DFT results

Li$_{2}$MnN$_{2}$ (P-4m2, no. 115)
functional: r²SCAN
atomic volume: 9.1 Å³/atom

BaFe$_{2}$O$_{4}$ (Ima2, no. 46)
functional: r²SCAN+U
largest site-resolved magnetic moment: 3.65 μ_B
spontaneous magnetization: 0.00 T
energy of the lowest non-ferromagnetic order relative to the ferromagnetic state: -319.7 meV per magnetic atom
observed: BaFe2O4 (gamma, stuffed tridymite, orthorhombic Cmc2_1, Cmc21): ordered moment = 3.74 μB (for Fe, 300 K, neutron powder diffraction)

Li$_{5}$MnN$_{4}$ (Pmmn, no. 59), compare: mixture
functional: PBE
DFT-PBE atomic volume: 10.01 Å³/atom
PBE formation energy: -0.529 eV atom⁻¹

CsAg2BS3 (Pmmn)
functional: r²SCAN
ΔH$_{f}$: -0.62 eV atom⁻¹

HgCdP$_{2}$S$_{6}$ (P-31c, no. 163)
functional: r²SCAN+rVV10
calculated bandgap energy: 1.62 eV

BeF$_{2}$ (I4/mcm, no. 140)
functional: HSE06
atomic volume: 13.6 Å³/atom
observed: BeF2 (P6222): volume = 12.43 Å³/atom (diffraction)

kotulskite (PdTe) (P6$_{3}$/mmc, no. 194), compare: mixture
functional: PBEsol
volume V from the PBE functional revised for solids (PBEsol): 21.02 Å³/atom
PBEsol formation energy: -0.379 eV atom⁻¹
observed: volume = 21.17 Å³/atom (diffraction), formation enthalpy = -39 kJ/mol (298 K)

Nb4C2Te3 (P-6m2)
functional: PBE
atomic volume: 20.0 Å³/atom

Re3OsN (P63mc)
functional: r²SCAN
volumetric mass density: 20.11 g/cm3
energy above the convex hull of competing phases: 12 meV per atom
cohesive energy of the solid: 7.19 eV atom⁻¹
electronic density of states at the Fermi level N(E$_{F}$): 0.36 per eV per atom

Ge$_{2}$HS$_{4}$Cl (P1, no. 1)
functional: HSE06
calculated bandgap energy: 4.07 eV

RbSnBr$_{3}$ (R3c, no. 161)
functional: r²SCAN+rVV10
volumetric mass density: 4.01 g/cm3
energy above the convex hull of competing phases: 37 meV per atom
cohesive energy of the solid: 3.05 eV atom⁻¹

CsGeI3 (R3m)
functional: HSE06
calculated E$_{g}$ (direct): 1.03 eV
volumetric mass density: 4.62 g/cm3
energy above the convex hull of competing phases: -18 meV per atom
observed: band gap = 1.51 eV (20 K, band-edge photoluminescence peak)

KBa2Ta3O10 (I4mm)
functional: r²SCAN
magnetic moment: 0.00 μB/atom

SrPb2WO6 (I4/m)
functional: r²SCANh
calculated E$_{g}$ (direct): 3.10 eV
volumetric mass density: 8.72 g/cm3
energy above the convex hull of competing phases: 169 meV per atom

LiIr$_{2}$Sb (Fm-3m, no. 225)
functional: r²SCAN
calculated bandgap energy: 0.00 eV

Ru$_{2}$TiIn (Fm-3m, no. 225)
functional: r²SCAN
shear elastic modulus: 83 GPa
Young's modulus of elasticity: 219 GPa

UNiSi (Pnma, no. 62)
functional: r²SCAN
atomic volume: 15.5 Å³/atom

TcO(SeO$_{4}$)·H$_{2}$O (C2, no. 5)
functional: r²SCAN
magnetic moment: 0.00 μB/atom

SrZnCl$_{4}$ (I4$_{1}$/a, no. 88)
functional: r²SCAN+rVV10
atomic volume: 24.9 Å³/atom

Na$_{3}$MnThCl$_{9}$ (C2/m, no. 12)
functional: r²SCAN+U+rVV10
calculated bandgap energy: 4.04 eV

Li$_{11}$BiO$_{8}$ (Cm, no. 8), nonmagnetic calculation
functional: r²SCAN
atomic volume: 9.0 Å³/atom

LaZn (Pnma, no. 62)
functional: r²SCAN
atomic volume: 26.3 Å³/atom
observed: LaZn (Pm-3m): volume = 26.37 Å³/atom (diffraction)

EuZrSiO$_{5}$ (C2/c, no. 15)
functional: r²SCAN+rVV10
volumetric mass density: 5.51 g/cm3
energy above the convex hull of competing phases: 5 meV per atom
cohesive energy of the solid: 6.88 eV atom⁻¹

CsTl$_{2}$BiBr$_{6}$ (P2$_{1}$/c, no. 14)
functional: r²SCAN+rVV10
volumetric mass density: 5.42 g/cm3
energy above the convex hull of competing phases: 45 meV per atom
cohesive energy of the solid: 2.81 eV atom⁻¹

L12 MnNi$_{3}$, transition: Curie
functional: PBE force theorem
Weiss constant θ from force-theorem J$_{ij}$: 1111 K
force-theorem magnon bandwidth: 186 meV
magnon stiffness calculated with the force theorem: 452 meV Å²

Cd(OH)Cl·4H2O (P1), compare: mixture
functional: RPBE
volume calculated with the RPBE functional: 13.45 Å³/atom
RPBE formation energy: -0.937 eV atom⁻¹

KCoSi2O6 (C2)
functional: r²SCAN
atomic volume: 15.4 Å³/atom

LiV$_{2}$F$_{7}$ (C2/c, no. 15)
functional: r²SCAN+U
remark: the magnetic order is undecided
largest site-resolved magnetic moment: 1.51 μ_B
spontaneous magnetization: 0.42 T
energy of the lowest non-ferromagnetic order relative to the ferromagnetic state: 0.0 meV per magnetic atom

NaH2BS3O12 (P1)
functional: G0W0 with the Bethe-Salpeter equation (from r²SCAN)
lowest direct exciton energy (G0W0+BSE): 8.69 eV
calculated exciton binding energy included in the optical gap: 1.69 eV

Cu$_{2}$CoO$_{3}$ (Pmmn, no. 59)
functional: HSE06
calculated E$_{g}$ (direct): 3.20 eV
observed: Cu2CoO3 (Pmmn): band gap = 1.34 eV (nanostructure, diffuse reflectance)

BeCO$_{3}$ (P-6, no. 174)
functional: HSE06
atomic volume: 17.5 Å³/atom

Ag$_{2}$ReO$_{4}$ (P3m1, no. 156)
functional: r²SCAN
atomic volume: 18.2 Å³/atom